At the PBE+D3 level, delafossite CuAlO2 (R-3m) shows a volume of 10.0 Å³/atom. In experiments on it, the volume is 10.04 Å³/atom (diffraction).
At the HSE06 level, niter (nitrate of potash) shows an electronic permittivity of 1.98.
At the HSEsol level, Mg2Pb (Fm-3m) shows a calculated least direct gap of 0.73 eV.
At the BEEF-vdW level, CsLu7S11 (Cmce) shows a volume of 26.0 Å³/atom. In experiments on CsLu7S11 (Cmce), the volume is 25.13 Å³/atom (293 K, diffraction).
At the r²SCAN+U level, spinel zinc iron oxide (remark: in its own antiferromagnetic order) shows a net moment of 0.00 μB/atom.
At the PBEsol level, SrCrO4 (P21/c) shows a lattice constant a of 6.679 Å, a lattice constant b of 7.363 Å, a lattice constant c of 8.537 Å and a cell angle β of 126.32 degrees. Experimentally, it has a = 7.065, b = 7.376, c = 6.741 Å (monazite-type, P21/n setting, powder XRD, on the paper's own axes).
At the r²SCAN+D3 level, yttrium disilicide (P6/mmm) shows a volume of 18.8 Å³/atom. Experiment gives it a volume of 17.71 Å³/atom (diffraction).
According to HSEsol, cubic Laves phase ZrCr2 has an isotropic shear modulus of 44.7 GPa, an isotropic Young's modulus of 116 GPa and an isotropic Poisson's ratio of 0.293.
According to PBE, PdSn2 (I41/acd) has a lattice constant a of 6.593 Å and a lattice constant c of 24.873 Å. Experimentally, it has a = 6.492, c = 24.363 Å (tetragonal, powder XRD).
At the HSE06+D3 level, Co3Al2Si3O12 (Ia-3d) (remark: D3 may have made this false; in its own antiferromagnetic order) shows a net moment of 0.00 μB/atom.
According to LAK, hexagonal YAlO3 (P63/mmc) has a lattice constant a of 3.477 Å and a lattice constant c of 11.443 Å. Measurements on it find a = 3.68, c = 10.52 Å ((1,0)-type).
According to vdW-DF2, post-perovskite CaPtO3 has an elastic constant C33 of 269 GPa, an elastic constant C44 of 59.2 GPa and an elastic constant C66 of 65.9 GPa.
At the BEEF-vdW level, CsCdAuS2 (Cmme) shows an energy of formation of -0.78 eV/atom.
At the HSE06+D3 level, α-Bi2O2(SeO3) shows an energy of formation of -1.12 eV/atom. Experimentally, it has a formation enthalpy of -902.5 kJ/mol (polycrystal, 298.15 K, solution calorimetry).
According to BLYP, chalcopyrite CuInS2 (I-42d) has a volume of 23.3 Å³/atom. Experiment gives CuInS2 (I-42d) a volume of 21.20 Å³/atom (diffraction).
According to RPBE, AlB2-type chromium diboride (P6/mmm) has a lattice constant a of 2.976 Å and a lattice constant c of 3.081 Å. In experiments on CrB2 (P6/mmm), a = 2.969 Å (hexagonal).